formula	symmetry	case	theory	remark	result	measured
Sn4GeSi7	Pm	-3% biaxial strain in the (001) plane, other dimensions held	GGA-PBEsol	-	mean distance to the nearest neighbour 2.385 Å; shortest distance from Ge to its first shell of neighbours 2.383 Å; longest distance from Ge to its first shell of neighbours 2.587 Å	-
boron nitride	P-6m2	-	LDA	-	elastic constant C33 31.69 GPa; elastic constant C44 6.44 GPa	-
hcp titanium	-	+2.4% biaxial strain in the (0001) plane, other dimensions held	PET-MAD-S 1.6 (machine-learned potential)	-	lowest optical phonon at the zone centre (negative if imaginary) 118.4 cm⁻¹	-
molybdenum diboride	P63/mmc	at 8 GPa	TPSS	-	density of states within about 0.4 eV of the Fermi level 0.274 states/eV per atom	-
B1 thallium monochloride	-	-	GGA-PBEsol	-	bulk modulus 23 GPa	TlCl (cubic, Pm-3m): bulk modulus = 23.56 GPa
Fe2Si	P63/mmc	-	r²SCAN	-	net moment 1.40 μB per atom	-
argutite (germanium(IV) oxide)	-	+1% biaxial strain in the (001) plane, other dimensions held	GGA-PBEsol	-	static permittivity 14.9	unstrained GeO2 (P42/mnm): static permittivity = 14.5 (single crystal, in the basal plane, infrared reflectance)
orthorhombic germanium(II) selenide	-	-1.5% uniaxial strain along [001]	GW (G0W0 from PBE)	-	theoretical band gap 1.08 eV	unstrained GeSe (Pnma): band gap = 1.0 eV (single crystal, optical absorption)
SnGeO4	Cmmm	-	GGA-PBEsol	-	bulk modulus 217 GPa	-
zinc metagermanate	R-3	on the lattice of ZnSnO3	HSE06@PBE	-	theoretical smallest direct gap 2.316 eV	-
hexagonal diamond elemental silicon	P63/mmc	+0.8% uniaxial strain along [0001]	PET-OMAD-S (machine-learned potential)	without LO-TO splitting	top optical phonon 499 cm⁻¹	unstrained Si (4-layer polytype, P63/mmc): highest zone-centre phonon = 516 cm⁻¹ (powder, Raman at room temperature)
ordered Mg0.5Zn0.5S	R-3m	-	GGA-PBEsol	-	volume 16.6 Å³ per atom	-
SrCdDySbO6	F-43m	-	GGA-PBE	-	volume 14.5 Å³ per atom	-
B2NSb	Amm2	-	rVV10	-	energy of formation 0.57 eV per atom	-
LiBO2	P21/c	-2.25% uniaxial strain along [001], other dimensions held	GGA-PBEsol	-	energy relative to the unstrained cell 1.351 meV/atom; uniaxial stress, positive in tension -1.485 GPa	-
Hf2CN	P4/mmm	-	r²SCAN	-	volume 11.9 Å³ per atom	-
ordered Cd0.75Zn0.25Se	Pm	-	PET-OMAD-S (machine-learned potential)	without LO-TO splitting	top optical phonon 205 cm⁻¹	-
Ba3HfTi2O9	P4mm	-3.6% biaxial strain in the (001) plane, other dimensions held	GGA-PBE	-	mean distance to the nearest neighbour 2.114 Å; shortest distance from O to its first shell of neighbours 1.867 Å; longest distance from O to its first shell of neighbours 2.116 Å	-
ordered TiNiGe0.25Si0.75	Pm	at 12 GPa	GGA-PBEsol	-	volume 12.3 Å³ per atom	-
FeNiCl4	C2/m	+1.6% uniaxial strain along [010]	rev-vdW-DF2	-	largest spin moment on one atom 3.547 μB; energy relative to the unstrained cell 0.905 meV/atom; uniaxial stress, positive in tension 1.097 GPa	-
ordered Al0.25In0.75N	Pmm2	-	PBE+D3(BJ)	-	volume 17.9 Å³ per atom	-
low cristobalite (silicon(IV) oxide)	-	-1.5% uniaxial strain along [001]	GGA-PBE	-	mean transverse strain -0.118 %	-
Ni2CuSn	Fm-3m	-	rSCAN	-	density of states within about 0.2 eV of the Fermi level 0.509 states/eV per atom; mean Fermi velocity 6.609 10⁵ m/s	-
Hg4Se3Te	P3m1	-	GGA-PBEsol	doubtful	volume 30.4 Å³ per atom	-
La2CoCuSb4	P-4m2	+0.75% biaxial strain in the (001) plane	GGA-PBEsol	-	theoretical band gap 0.00 eV	-
BVO4	Cmmm	-	TPSS	doubtful: it includes the strain energy of another functional's geometry	energy of formation -1.71 eV per atom	-
Mg2HgZn3S6	P3m1	-	r²SCAN	-	hole mass (harmonic mean over directions) 0.569 m_e	-
γ-Si3N4	Fd-3m	-	PBE+D3(BJ)	doubtful: it includes the strain energy of another functional's geometry	energy relative to the P63/m structure 46.26 meV/atom	-
Mg3P	Pm-3m	-	GGA-PBEsol	-	energy of formation -0.15 eV per atom	-
AgCu2Al3O6	C2/m	-	GGA-PBEsol	-	lattice constant a 14.22 Å; lattice constant b 2.861 Å; lattice constant c 6.667 Å; density 5.558 g/cm³; mean distance to the nearest neighbour 1.888 Å; β of the conventional cell 114.9 °	-
wurtzite AlAs	P63mc	on the lattice of GaAs	GGA-PBEsol	-	shear modulus (Hill average) 37.88 GPa; Young's modulus (Hill average) 96.60 GPa; elastic constant C11 127.7 GPa; elastic constant C12 49.89 GPa; elastic constant C13 35.91 GPa	unstrained AlAs (F-43m): shear modulus = 42.4 GPa, Young's modulus = 116 GPa
AuAg7InPb	Pm	-	MACE-MPA-0 (machine-learned potential)	-	lowest optical phonon at the zone centre (negative if imaginary) 18.25 cm⁻¹	-